Computed values

SbSBr (space group Pnma), neutral S-on-Br antisite, supercell of 24 atoms; PBE0; calculated widest band gap in the vicinity of the Fermi level: 1.620 eV; calculated gap between the highest occupied and lowest unoccupied levels: 1.075 eV; total magnetization of the cell: 1 μB; maximum site-projected spin moment: 0.344 μB [lab value: undoped SbSBr (Pnma): optical gap 2.2 eV (approximate, light absorption)]
cubic perovskite SrSiO3, substitutional Sb on the Si site, 1 out of 8; r2SCAN; calculated widest band gap in the vicinity of the Fermi level: 2.266 eV; calculated gap between the highest occupied and lowest unoccupied levels: 0.000 eV
NaH3SO5 (space group Cc), N substituting for O (site 5 of 5), 10% N; r2SCAN (remark: doubtful); calculated widest band gap in the vicinity of the Fermi level: 3.131 eV
In5PAs3Sb (space group Cm); PBE0; calculated widest band gap in the vicinity of the Fermi level: 0.765 eV; calculated gap between the highest occupied and lowest unoccupied levels: 0.765 eV
ordered Sn0.75Si0.25C (space group P-43m); PBE0@PBE; calculated widest band gap in the vicinity of the Fermi level: 3.046 eV; calculated gap between the highest occupied and lowest unoccupied levels: 3.046 eV
GaScO3 (space group Cm), neutral Ga-on-Sc antisite (6-fold site), 30-atom cell; r2SCAN; calculated widest band gap in the vicinity of the Fermi level: 3.419 eV; calculated gap between the highest occupied and lowest unoccupied levels: 3.419 eV
cristobalite-type BPO4; r2SCAN; calculated widest band gap in the vicinity of the Fermi level: 8.277 eV; calculated gap between the highest occupied and lowest unoccupied levels: 8.277 eV
chalcopyrite-type ZnGeP2, substitutional As on the P site, 1 out of 16; HSE06@PBE; calculated widest band gap in the vicinity of the Fermi level: 1.839 eV; calculated gap between the highest occupied and lowest unoccupied levels: 1.839 eV [lab value: undoped ZnGeP2 (chalcopyrite, I-42d): band gap 2.2 eV (298 K)]
PbO, substitutional Al on the Pb site in a sheet, 6.25% Al doping; r2SCAN; calculated widest band gap in the vicinity of the Fermi level: 2.984 eV; calculated gap between the highest occupied and lowest unoccupied levels: 0.000 eV
Bi3SbTe6 (space group Cm), neutral Te vacancy (site 5 of 6), 30-atom cell; HSE06@PBE; calculated widest band gap in the vicinity of the Fermi level: 0.387 eV; calculated gap between the highest occupied and lowest unoccupied levels: 0.387 eV
In2SeS (space group P-6m2), Te substituting for Se, 1 in 8; HSE06@PBE; calculated widest band gap in the vicinity of the Fermi level: 1.174 eV; calculated gap between the highest occupied and lowest unoccupied levels: 1.174 eV
AlGaIn4P6 (space group Pm), substitutional C on the P site (next to 2 Ga and 2 In), 1 out of 12; PW91; calculated widest band gap in the vicinity of the Fermi level: 0.637 eV; calculated gap between the highest occupied and lowest unoccupied levels: 0.000 eV
AlGaInN3 (space group Imm2), neutral In monovacancy, supercell of 30 atoms; HSE06@PBE; calculated widest band gap in the vicinity of the Fermi level: 0.656 eV; calculated gap between the highest occupied and lowest unoccupied levels: 0.567 eV; total magnetization of the cell: 3 μB; maximum site-projected spin moment: 0.234 μB
PbS (space group I4/mmm), under +2.25% of biaxial strain in the (001) plane; HSE06; calculated widest band gap in the vicinity of the Fermi level: 1.119 eV; calculated gap between the highest occupied and lowest unoccupied levels: 1.119 eV [lab value: unstrained PbS (Fm-3m): band gap 0.41 eV (bulk)]
ordered Sn0.2Si0.8C (space group P3m1), neutral C monovacancy (site 3 of 5), supercell of 30 atoms; HSEsol (remark: doubtful: the moment doesn't fit the electron count, so bands are partly filled on this k-mesh); calculated widest band gap in the vicinity of the Fermi level: 1.287 eV; calculated gap between the highest occupied and lowest unoccupied levels: 0.000 eV; total magnetization of the cell: 1.333 μB; maximum site-projected spin moment: 0.147 μB
ordered Ga0.5Al0.5As (space group P3m1), substitutional Ge on the Al site (site 2 of 3), 8.33% Ge doping; HSEsol; calculated widest band gap in the vicinity of the Fermi level: 0.351 eV; calculated gap between the highest occupied and lowest unoccupied levels: 0.000 eV
Ti2PbBaO6 (space group Pmm2); HSE06; calculated widest band gap in the vicinity of the Fermi level: 3.277 eV; calculated gap between the highest occupied and lowest unoccupied levels: 3.277 eV
3C-SiC (space group F-43m), In substituting for Si, 1 in 27; r2SCAN+D3(BJ)-ATM; calculated widest band gap in the vicinity of the Fermi level: 1.346 eV; calculated gap between the highest occupied and lowest unoccupied levels: 0.000 eV [lab value: undoped SiC (3C, F-43m): band gap 2.36 eV (approximate)]
MgZn3O4 (space group P3m1), Au substituting for Mg, 1 in 4; HSE06; calculated widest band gap in the vicinity of the Fermi level: 1.133 eV; calculated gap between the highest occupied and lowest unoccupied levels: 0.000 eV; total magnetization of the cell: 1 μB; maximum site-projected spin moment: 0.352 μB [lab value: Mg0.25Zn0.75O (alloy, wurtzite, P63mc): band gap 3.8 eV (film, 300 K, optical absorption)]
ordered Cd0.75Hg0.25Te (space group Pm); revPBE; calculated widest band gap in the vicinity of the Fermi level: 0.586 eV; calculated gap between the highest occupied and lowest unoccupied levels: 0.586 eV [lab value: Cd0.75Hg0.25Te (alloy, F-43m): optical gap 1.03 eV (film, electrodeposited, annealed at 300 C, optical absorption)]
cubic perovskite TiSrO3, substitutional Y on the Sr site, 1 out of 8; MS2; calculated widest band gap in the vicinity of the Fermi level: 2.436 eV; calculated gap between the highest occupied and lowest unoccupied levels: 0.000 eV [lab value: undoped TiSrO3 (cubic perovskite, Pm-3m): band gap 3.18 eV]
Ge5Si (space group P3m1); HSE06; calculated widest band gap in the vicinity of the Fermi level: 0.603 eV; calculated gap between the highest occupied and lowest unoccupied levels: 0.603 eV
ordered Al0.5Ga0.5N (space group P3m1), substitutional Pb on the Ga site, 1 out of 9; HSE06; calculated widest band gap in the vicinity of the Fermi level: 1.836 eV; calculated gap between the highest occupied and lowest unoccupied levels: 0.655 eV; total magnetization of the cell: 0.988 μB; maximum site-projected spin moment: 0.203 μB
ZrS2 (space group P-3m1), (0001) biaxial strain, ε_∥ = -4.5%; PBE0@PBE; calculated widest band gap in the vicinity of the Fermi level: 1.686 eV; calculated gap between the highest occupied and lowest unoccupied levels: 1.686 eV [lab value: unstrained ZrS2 (P-3m1): band gap 1.82 eV]
Be2Al3GaO8 (space group Pm), neutral O vacancy (site 6 of 8), 42-atom cell; HSE06; calculated widest band gap in the vicinity of the Fermi level: 4.495 eV; calculated gap between the highest occupied and lowest unoccupied levels: 4.495 eV
Zn2Cd5SSe6 (space group R3m), neutral Cd-on-Zn antisite (site 2 of 2), supercell of 42 atoms; HSE06@PBE; calculated widest band gap in the vicinity of the Fermi level: 1.459 eV; calculated gap between the highest occupied and lowest unoccupied levels: 1.459 eV
ordered GaSe0.75S0.25 (space group P3m1); HSE06@PBE; calculated widest band gap in the vicinity of the Fermi level: 1.677 eV; calculated gap between the highest occupied and lowest unoccupied levels: 1.677 eV
In2AlPAs2 (space group Cm), neutral P-on-As antisite (next to 2 Al and 2 In), 36-atom cell; vdW-DF-cx; calculated widest band gap in the vicinity of the Fermi level: 0.525 eV; calculated gap between the highest occupied and lowest unoccupied levels: 0.525 eV
ordered In0.75Al0.25N (space group P3m1), substitutional Zn on the Al site, 1 out of 4; PBE; calculated widest band gap in the vicinity of the Fermi level: 0.259 eV; calculated gap between the highest occupied and lowest unoccupied levels: 0.000 eV
β-cristobalite SiO2 (space group I-42d); HSEsol; calculated widest band gap in the vicinity of the Fermi level: 7.499 eV; calculated gap between the highest occupied and lowest unoccupied levels: 7.499 eV [lab value: SiO2 (amorphous, fused silica): band gap 9.0 eV (298 K)]
Al2In2P3As (space group P1), neutral P-on-Al antisite (next to 2 As and 2 P), 32-atom supercell, +0.5% in-plane biaxial strain, (001)-oriented in the ordered crystal's frame; PBEsol+D3(BJ); calculated widest band gap in the vicinity of the Fermi level: 0.775 eV
w-BN (space group P63mc), (0001) biaxial strain, ε_∥ = +1.5%; WC; calculated widest band gap in the vicinity of the Fermi level: 5.196 eV; calculated gap between the highest occupied and lowest unoccupied levels: 5.196 eV [lab value: unstrained BN (hexagonal, P63/mmc): band gap 6.4 eV (approximate)]